DFT results

compound & symmetry & system & functional & remark & result & experiment \\
\hline
Hf$_5$NbN$_6$ & #164 & (0001) plane strained biaxially by +1%, remaining dimensions unchanged & DFT (PBEsol) & - & density of states within about 0.4 eV of the Fermi level 0.325 states/eV per atom & - \\
Mg$_5$Zn$_2$O$_7$ & #139 & - & SevenNet-l3i5 (machine-learned potential) & - & volume 9.8 Å³ per atom & - \\
CuAg7O4 & R-3m & +1% biaxial strain in the (10-10) plane & BLYP+D3(BJ) & - & energy relative to the unstrained cell -0.061 meV/atom; mean in-plane stress, positive in tension -0.082 GPa & - \\
SrAuAs & #194 & biaxially strained by -3% in the (10$\bar{1}$0) plane & PET-OMat-S (machine-learned potential) & - & energy relative to the unstrained cell 14.39 meV/atom; mean in-plane stress, positive in tension -3.131 GPa & - \\
Ti$_2$Mo$_2$CN & #119 & - & PET-OMat-S (machine-learned potential) & - & volume 12.8 Å³ per atom & - \\
AlInN$_2$ & #8 & biaxially strained by +1.5% in the (001) plane & DFT (PBEsol) & without LO-TO splitting & top optical phonon 688 cm⁻¹ & - \\
Tl$_2$BrCl & #123 & - & r2SCAN+rVV10 & doubtful: it includes the strain energy of another functional's geometry & energy of formation -1.15 eV per atom & - \\
PdAu$_6$CuIn$_2$ & #156 & - & AM05 & doubtful: it includes the strain energy of another functional's geometry & energy of formation 0.05 eV per atom & - \\
Na$_6$S$_5$O & #157 & biaxially strained by +1.2% in the (0001) plane & DFT (PBEsol) & - & mean electron mass 0.34 electron masses & - \\
CuPt-ordered InGaSb$_2$ & - & uniaxially strained by -1% along [0001] & DFT (PBE) & - & energy relative to the unstrained cell 0.790 meV/atom; uniaxial stress, positive in tension -0.719 GPa & - \\
Ir$_2$GeSi & #4 & - & DFT (PBE) & doubtful & density of states within about 0.2 eV of the Fermi level 0.121 states/eV per atom & - \\
MgO & Fm-3m & - & PET-OMat-S (machine-learned potential) & - & longitudinal speed of sound in a polycrystal 9.420 km/s; transverse speed of sound in a polycrystal 5.795 km/s; elastic Debye temperature 894.5 K & longitudinal speed of sound 9.68 km/s (periclase, 298 K, isotropic average from elastic moduli), transverse speed of sound 6.041 km/s (periclase, single crystal, 298 K, isotropic average from single-crystal data), Debye temperature 942 K (from elastic constants, from Voigt-Reuss-Hill speeds of measured elastic constants) \\
SrGaGeH & #156 & biaxially strained by -2% in the (10$\bar{1}$0) plane & DFT (PBEsol) & - & volume 18.6 Å³ per atom & - \\
BaCaSn2O6 & Pm & - & MACE-MPA-0 (machine-learned potential) & without LO-TO splitting & top optical phonon 713 cm⁻¹ & - \\
ZnHgTe$_2$ & #123 & - & SCAN & - & density of states within about 0.2 eV of the Fermi level 0.391 states/eV per atom; mean Fermi velocity 8.694 10⁵ m/s & - \\
Ti$_4$CN$_3$ & #47 & - & DFT (LDA) & - & density of states within about 0.2 eV of the Fermi level 0.379 states/eV per atom & - \\
Cd$_6$TeS$_3$Se$_2$ & #8 & - & Stillinger-Weber (force field) & - & volume 27.2 Å³ per atom & - \\
alpha-quartz-type carbon dioxide & - & 10 GPa & GLLB-SC & - & hole mass (harmonic mean over directions) 2.145 m_e & - \\
Cd2PCl & R3m & +1.6% biaxial strain in the (0001) plane & DFT (PBEsol) & - & energy relative to the unstrained cell 4.026 meV/atom; mean in-plane stress, positive in tension 1.607 GPa & - \\
Sn$_3$Ge$_3$N$_8$ & #6 & - & DFT (PBEsol) & - & mean electron mass 0.17 electron masses & - \\
Ge$_5$SiN$_8$ & #6 & shear strain of +1.2% between the [010] and [001] directions & DFT (PBE) & - & mean distance to the nearest neighbour 1.819 Å; shortest distance from Si to its first shell of neighbours 1.748 Å; longest distance from Si to its first shell of neighbours 1.795 Å & - \\
Zn$_2$SeS & #115 & biaxially strained by +2% in the (001) plane & GW (G0W0 from PBE) & - & calculated band gap 2.54 eV & - \\
SnZn$_3$O$_4$ & #12 & - & B3LYP & - & calculated smallest direct gap 2.561 eV & - \\
PbSnSe$_2$ & #166 & uniaxially strained by +1.2% along [11$\bar{2}$0] & HSE03+SOC & doubtful: the gap is so narrow that the bands may be crossed or inverted & calculated smallest direct gap 0.143 eV & - \\